Calculated properties

## ZnGaInO4 in R3m, under biaxial strain of +2.4% in the (0001) plane, other dimensions fixed
SCAN results
calculated VBM–CBM gap: 1.49 eV
measured: unstrained ZnGaInO4 (phase not stated): band gap 3.4 eV

## SnCdLi2 in Fm-3m
PET-OMat-S (machine-learned potential) results
remark: without LO-TO splitting
highest-frequency Γ mode without LO–TO splitting: 289 1/cm

## Al2FeLaO6 in Fm-3m
PBEsol results
remark: not the ground state
heat of formation: -2.48 eV/atom

## Mg2TeSe in P-6m2
revTPSS results
electron band mass: 0.33 m_0

## tetragonal FeBiO3, biaxially strained by -1.5% in the (001) plane
rev-vdW-DF2 results
(001) out-of-plane strain: 1.851 %

## fluoroperovskite CaCsF3
PBEsol results
calculated minimum vertical band gap: 7.073 eV

## Mg2GeO2Se2 in Cm
PBEsol results
d_min(Mg–first shell): 1.915 Å
longest Mg–neighbour distance in the first coordination sphere: 2.147 Å

## CSi3 in Fmm2
PET-MAD-S 1.6 (machine-learned potential) results
V/N: 15.2 Å^3/atom

## hexagonal Gd2O3 in P-3m1
MACE-MPA-0 (machine-learned potential) results
V/N: 14.4 Å^3/atom
measured: Gd2O3 (Ia-3): volume 15.70 Å³/atom (diffraction)

## Ge6STe5 in P1, biaxially strained by +0.5% in the (001) plane
HSE06@PBE results
calculated minimum vertical band gap: 0.854 eV

## Sr2HfSnO6 in I4/m
PBEsol results
heat of formation: -2.92 eV/atom

## TiCrN2 in P63/mmc
PBE results
magnetic moment: 0.51 μ_B/atom

## K2GeF6 in P-3m1, ε = +1.5% along [0001], all other strain components zero
PBEsol results
lowest Γ-point phonon frequency excluding acoustic modes (imaginary reported as negative): 70.89 1/cm
⟨ε∞⟩: 2.088
long-wavelength index of refraction (isotropic average): 1.445
optical anisotropy Δn (ne − no): -0.014
measured: unstrained K2GeF6 (P-3m1): refractive index 1.381 (single crystal, at 589 nm, along c)

## FeB-type LaSi in Pnma, pressure: 3 GPa
PET-OMat-S (machine-learned potential) results
V/N: 24.6 Å^3/atom
measured: LaSi (Pnma) at ambient pressure: volume 25.16 Å³/atom (diffraction)

## Sn5MgO6 in Pm, pressure: 5 GPa
PBE+D3(BJ) results
harmonic mean of the directional hole effective masses: 0.796 m_0

## WSTe in P-6m2, biaxially strained by -1.2% in the (0001) plane
PBE+D3(BJ) results
elastic strain energy: 4.809 meV atom⁻¹
average in-plane stress (σxx + σyy)/2 (tensile > 0): -3.035 GPa